compound, space group, functional, volume at 300 K with vibrations by r2SCAN [Å³ per atom], measured
FLuO3Zr, "P2_1, no. 4", "r2SCAN, at 300 K with vibrations", 12.16, -
HfN, "R-3m, no. 166", "r2SCAN, at 300 K with vibrations", 11.73, HfN (Fm-3m): volume 11.53 Å³/atom (diffraction)
RbRaAs, F-43m, "r2SCAN, at 300 K with vibrations", 44.97, -
B6CoScV, "Pmma, no. 51", "r2SCAN, at 300 K with vibrations", 8.37, -
Al5Au3Mg, "Imm2, no. 44", "r2SCAN, at 300 K with vibrations", 18.83, -